r2SCAN+rVV10 predicts that (N2O)(CF4)2(PF5)5 in Cm has a ΔH$_f$ of -2.43 eV atom⁻¹.

r²SCAN predicts that H at an interstitial site in WN$_2$ in #181 (remark: may include the filling of a band) has a binding energy (BE) of one additional H atom of 0.10 eV.

r2SCAN+rVV10 predicts that Cs$_2$Zn$_{13}$Al$_2$ in #150 has a ΔH$_f$ of 0.02 eV atom⁻¹.

RPBE predicts that the (001) surface of ScTiCo2Si2 in P21/m has a RPBE adsorption energy of N of -0.74 eV.

r²SCAN gives GaN in #136 a ρ of 5.84 g cm⁻³ and a cohesion energy of 4.41 eV atom⁻¹. Experiment gives GaN (P63mc) a density of 6.09 g/cm³ (298 K). Experiment gives GaN (wurtzite, P63mc) a cohesive energy of 4.48 eV per atom.

r2SCAN+rVV10 predicts that the (100) surface of CaYGaGeO6 in P21 has a surface energy σ of 1.67 J/m2.

r²SCAN predicts that Zr$_2$N$_2$Te in #164 has a ΔH$_f$ of -1.65 eV atom⁻¹.

r²SCAN gives a neutral Ga vacancy in PtGa in P213 a net magnetic moment of the vacancy supercell relative to the pristine supercell of 0.00 Bohr magnetons.

r²SCAN predicts that a (101) slab of SrSiAs$_2$ in #122 (remark: may be polar) has a surface energy σ of 0.75 J/m2.

r2SCAN+rVV10 gives the (0001) surface of La2ZrBe4 in R-3m a surface energy σ of 0.84 J/m2.

PBEsol ΔSCF, scaled to measurement gives orthorhombic CaSiN$_2$ a predicted lowest Ce³⁺ 4f → 5d excitation energy of 2.60 eV.

r2SCAN+rVV10 predicts that V2Mo2O11 in P1 has a cell volume per atom of 12.7 Å3/atom.

r2SCAN+U predicts that Ba8Cu4(AsO4)7(PO4) in Pm has a ρ of 4.52 g cm⁻³ and a decomposition energy (negative if stable) of 3 meV atom⁻¹.

r2SCAN+rVV10 predicts that Ba4GeP4 in P-43n has a ρ of 4.41 g cm⁻³, a decomposition energy (negative if stable) of -5 meV atom⁻¹ and a cohesion energy of 4.17 eV atom⁻¹.

r²SCAN predicts that W$_{42}$Tc$_6$Si$_{11}$ in #6 has a cell volume per atom of 15.2 Å3/atom.

r2SCAN+rVV10 gives wurtzite BeS a net magnetization of 0.00 Bohr magnetons per atom.

r²SCAN gives Lu$_2$Hf$_2$O$_7$ in #12 a net magnetization of 0.00 Bohr magnetons per atom.

r2SCAN+U+rVV10 gives VF$_4$ in #15 an energy barrier for interlayer sliding of 1.69 meV/Å^2 and a sliding barrier ΔE$_{slide}$ (larger value if there are two inequivalent gaps) of 1.69 meV/Å^2.

r2SCAN+rVV10 gives Li$_2$Ca$_6$Mg$_3$ZrS$_{12}$ in #12 a cell volume per atom of 20.1 Å3/atom.

G0W0 from r2SCAN (with r2SCAN's spin-orbit coupling added) gives gahnite (ZnAl$_2$O$_4$) a theoretical G0W0+SOC direct band gap of 7.22 eV and a theoretical difference between the direct and fundamental band gaps (G0W0+SOC) of 0.02 eV.

HSEsol gives K$_8$Ba$_8$Nb$_8$PoS$_{31}$ in #6 a net magnetization of 0.00 Bohr magnetons per atom.

r2SCAN+rVV10 gives CsTi$_6$InSnBi$_4$ in #160 a ΔH$_f$ of -0.29 eV atom⁻¹.

r2SCAN+rVV10 gives BaCuInS3 in Pmn21 a bulk elastic modulus of 43 GPa.

r2SCAN+rVV10 gives PbTa$_2$N$_2$Cl$_6$ in #12 a bulk elastic modulus of 31 GPa.

r²SCAN gives Ba3MgNb32O56 in Pm a ρ of 6.22 g cm⁻³, a decomposition energy (negative if stable) of 15 meV atom⁻¹ and a cohesion energy of 6.79 eV atom⁻¹.

r²SCAN gives ScGa$_3$N$_4$ in #8 a shear modulus G of 80 GPa and a Young's modulus of elasticity of 208 GPa.

r²SCAN gives the (20-3) surface of TlMg5RhSn11O30 in Cm (remark: may be polar) a surface energy σ of 1.23 J/m2.

r²SCAN predicts that KW$_2$O$_6$ in #65 has a ρ of 6.42 g cm⁻³, a decomposition energy (negative if stable) of 76 meV atom⁻¹, a cohesion energy of 6.06 eV atom⁻¹ and an electronic density of states at the Fermi level N(E$_F$) of 0.13 per eV per atom.

HSE06 gives Mg$_3$Zn$_5$Pt$_4$O$_{16}$ in #8 a theoretical direct gap E$_g$^dir of 2.84 eV, a theoretical band gap in the presence of spin-orbit coupling of 2.77 eV, a ρ of 7.70 g cm⁻³ and a decomposition energy (negative if stable) of 22 meV atom⁻¹.

r²SCAN predicts that MgWO$_4$·H$_2$O in #15 has a bulk elastic modulus of 36 GPa.

r²SCAN gives TlTiS$_4$ in #14 an optical dielectric constant calculated with r2SCAN of 7.55.

HSE06 predicts that RaSr2Ge2Si2Se in I4cm has a theoretical direct gap E$_g$^dir of 1.21 eV and a theoretical band gap in the presence of spin-orbit coupling of 1.21 eV.